Simulation summary

* indium aluminum phosphide InAlP2 in P-4m2, uniaxially strained by +0.8% along [110]: WC theoretical band-gap energy 1.49 eV; vs measured: In0.5Al0.5P (zincblende random alloy, F-43m): smallest direct gap 2.6 eV (film, low-temperature optical absorption)
* Al2AsSb in P-4m2, (001) plane strained biaxially by +1%: HSE03 theoretical band-gap energy 1.22 eV
* copper sulfide CuS in P6_3/mmc: HSE06 theoretical band-gap energy 0.00 eV
* lutetium indium nitride Lu2InN3 in P-3m1: LDA theoretical band-gap energy 1.03 eV
* titanium tin carbide TiSnC2 in P-4m2: HSEsol theoretical band-gap energy 1.41 eV
* zinc-blende ZnTe, at 1 GPa: LDA theoretical band-gap energy 1.43 eV; vs measured: ZnTe (cubic, F-43m) at ambient pressure: band gap 2.26 eV (300 K)
* rutile SnO2: HSE06@PBE theoretical band-gap energy 2.75 eV; vs measured: band gap 3.5 eV (approximate)
* BaAuSb in P63/mmc: HSEsol theoretical band-gap energy 0.00 eV
* 3C-SiC, uniaxially strained by +4.5% along [111]: GW (G0W0@PBE) theoretical band-gap energy 2.03 eV; vs measured: unstrained SiC (3C, F-43m): band gap 2.39 eV (298 K)
* Ca2PBr in R-3m: HSE06@PBE theoretical band-gap energy 2.39 eV
* antifluorite Li2Se in Fm-3m: HSE06 theoretical band-gap energy 4.19 eV
* lanthanum nickel phosphide LaNi2P2 in I4/mmm: PBE theoretical band-gap energy 0.00 eV; vs measured: band gap 0 eV (a metal, no gap)
* scandium gallium nitride Sc3GaN4 in R-3m: mBJ theoretical band-gap energy 1.49 eV
* BN in F-43m, at 4 GPa: GW (G0W0@PBE) theoretical band-gap energy 6.16 eV; vs measured: BN (zincblende, F-43m) at ambient pressure: band gap 6.17 eV
* tantalum molybdenum boride Ta2MoB6 in R-3m: rSCAN theoretical band-gap energy 0.00 eV
* indium aluminum phosphide In2AlP3 in I-4m2: HSE06@PBE theoretical band-gap energy 2.09 eV